compound & symmetry & theory & bandgap calculated with the HSE06 hybrid functional [eV] & expt. \\
\hline
As$_{2}$Te & P$\bar{3}$m1 & DFT-HSE06 & 0.00 & - \\
rhombohedral chromic chloride & R$\bar{3}$ & DFT-HSE06 & 3.88 & optical gap 1.76 eV (single crystal, low-temperature absorbance) \\
Fe2O3 & C2 & DFT-HSE06 & 2.79 & Fe2O3 (α, R-3c): band gap 2.2 eV (pure) \\
Sr3Fe2AlO8 & Pmmm & DFT-HSE06 & 0.00 & - \\
CaMnO$_{2}$ & R$\bar{3}$m & DFT-HSE06 & 3.91 & - \\
KCoO$_{2}$ & I$\bar{4}$2d & DFT-HSE06 & 2.77 & - \\
Cs$_{2}$NiSnCl$_{6}$ & Fm$\bar{3}$m & DFT-HSE06 & 2.61 & - \\
RbCuThS$_{3}$ & Cmcm & DFT-HSE06 & 3.02 & - \\
Li$_{3}$CrF$_{6}$ & R3 & DFT-HSE06 & 6.00 & - \\
uranic oxide & P6$_{3}$/mmc & DFT-HSE06 & 2.60 & UO3 (Pm-3m): band gap 2.17 eV (experimental value quoted from Idriss) \\
K$_{2}$ScCrF$_{6}$ & Fm$\bar{3}$m & DFT-HSE06 & 0.79 & - \\
CrO2 & Pbcn & DFT-HSE06 & 0.00 & - \\
ordered Sn$_{0.2}$Ge$_{0.8}$Te & R3m & DFT-HSE06 & 0.63 & - \\
TlVCl3 & P63/mmc & DFT-HSE06 & 3.48 & - \\
CoMnF8 & P-1 & DFT-HSE06 & 1.58 & - \\
Cs$_{3}$Co$_{2}$O$_{5}$ & P1 & DFT-HSE06 & 2.64 & - \\